Simulation summary

orthorhombic TaIr2 (Cmmm), uniaxially strained by -3% along [100]
functional: DFT-r2SCAN
longest distance from Ir to its first shell of neighbours: 2.922 Å
mean transverse strain: 1.074 %

orthorhombic K2Au2ZrTe4 (C222)
functional: DFT-r2SCAN
formation energy: -0.79 eV per atom

Pd4In3Sn2 (C2/m)
functional: HISS
density of states within about 0.2 eV of the Fermi level: 0.268 states/eV per atom

monoclinic HfVSeTe3 (Pm)
functional: DFT-PBEsol
magnetic moment: 0.23 μB per atom

cubic Cr7Sn (Pm-3)
functional: DFT-r2SCAN
volume: 12.6 Å³ per atom

Ti3PtAu2 (P4/mmm)
functional: DFT-PBEsol
volume: 16.3 Å³ per atom

trigonal YMn2O6 (P-31m)
functional: DFT (LDA)
remark: doubtful: it includes the strain energy of another functional's geometry
formation energy: -2.46 eV per atom

trigonal Hf3Ti2Se9Te (P3m1), -4.5% strain along [11-20], no Poisson relaxation
functional: r²SCAN+D3(BJ)
energy relative to the unstrained cell: 20.55 meV/atom
uniaxial stress, positive in tension: -6.032 GPa

W2MnRu3 (P4/mmm)
functional: PET-OMat-S (machine-learned potential)
remark: not the ground state
volume: 14.3 Å³ per atom

tetragonal Ru3CoAl4 (I4/mmm)
functional: DFT-HSE06
density of states within about 0.2 eV of the Fermi level: 0.380 states/eV per atom

orthorhombic WCrPt6 (Pmm2)
functional: PET-OMat-S (machine-learned potential)
bulk modulus: 248 GPa

hexagonal FeCoSi (P63/mmc)
functional: DFT-PBEsol
density: 7.434 g/cm³
mean distance to the nearest neighbour: 2.309 Å
lattice constant a: 3.902 Å
lattice constant c: 4.840 Å
mean distance from the Co site to its 11 nearest neighbours: 2.449 Å

orthorhombic Mg5Pd3 (Cmmm)
functional: MACE-MPA-0 (machine-learned potential)
remark: without LO-TO splitting
highest zone-center phonon: 333 cm⁻¹

monoclinic Ti2HfMoSe8 (Cm)
functional: rVV10
density of states within about 0.4 eV of the Fermi level: 0.550 states/eV per atom

monoclinic Zn5SeTe4 (Cm), +3% strain along [001], no Poisson relaxation
functional: DFT (LDA)
electron effective mass: 0.07 electron masses

tetragonal Cu4AgAl5 (P4/mmm), +2.4% strain along [110], no Poisson relaxation
functional: DFT-r2SCAN
remark: doubtful: the k-mesh, or the interpolation on it, may be too coarse
energy relative to the unstrained cell: 4.876 meV/atom
uniaxial stress, positive in tension: 4.515 GPa

hexagonal InSeBr (P63mc)
functional: HSE06+D3
calculated band gap: 2.61 eV

cubic MgIrRhAl (F-43m), +3% (001) biaxial strain
functional: optB88-vdW
density of states within about 0.2 eV of the Fermi level: 0.296 states/eV per atom
mean Fermi velocity: 8.472 10⁵ m/s
energy relative to the unstrained cell: 23.82 meV/atom
mean in-plane stress, positive in tension: 8.546 GPa

ZrP2O6F2 (P-3m1)
functional: rev-vdW-DF2
volume: 13.8 Å³ per atom

triclinic C9H6FNO3S (P-1)
functional: PBEsol+D3
electron effective mass: 3.12 electron masses

Ga2In2B2AsSb5 (Pmm2), at 1.5 GPa
functional: SCAN
density of states within about 0.4 eV of the Fermi level: 0.047 states/eV per atom

cubic LiNbRuSi (F-43m)
functional: DFT-r2SCAN
hole mass (harmonic mean over directions): 0.589 m_e
shear modulus (Hill average): 95.27 GPa
Young's modulus (Hill average): 244.9 GPa
elastic constant C11: 270.5 GPa
elastic constant C12: 150.3 GPa

orthorhombic Ca2FeO3 (Immm)
functional: PET-OMat-S (machine-learned potential)
volume: 13.3 Å³ per atom

FeCr2S4 (Fd-3m), +1% uniaxial strain along [001]
functional: DFT-PBEsol
density of states within about 0.4 eV of the Fermi level: 0.518 states/eV per atom
spin polarisation near the Fermi level: 78.96 %
largest spin moment on one atom: 2.821 μB
energy relative to the unstrained cell: 0.495 meV/atom
uniaxial stress, positive in tension: 1.025 GPa
measured: unstrained FeCr2S4 (Fd-3m): ordered moment 4.2 μB (powder, for Fe, neutron diffraction)

orthorhombic Zr2MnCu (Immm)
functional: optB88-vdW
remark: doubtful: it includes the strain energy of another functional's geometry
formation energy: -0.13 eV per atom

orthorhombic PbMgSe2 (Amm2)
functional: r²SCANh
calculated band gap: 1.34 eV

rhombohedral Ga7N2As3Sb2 (R3m), at 1 gigapascals
functional: DFT-PBEsol
volume: 20.5 Å³ per atom

tetragonal Ta5W4Mo (P4/mmm), uniaxially strained by +3% along [110]
functional: PET-MAD-S 1.6 (machine-learned potential)
energy relative to the unstrained cell: 7.115 meV/atom
uniaxial stress, positive in tension: 4.707 GPa

rhombohedral Ga2Al2BP5 (R3m)
functional: HLE17
calculated smallest direct gap: 1.265 eV

tetragonal YRh2GaSn (P4/nmm)
functional: DFT-PBEsol
density: 8.469 g/cm³
mean distance to the nearest neighbour: 2.659 Å
lattice constant a: 4.262 Å
lattice constant c: 10.43 Å
mean distance from the Sn site to its 5 nearest neighbours: 2.573 Å

monoclinic RbGaP (C2/m)
functional: MN12-SX
calculated smallest direct gap: 1.238 eV

rhombohedral NaBrF6 (R-3m)
functional: DFT-PBEsol
volume: 15.5 Å³ per atom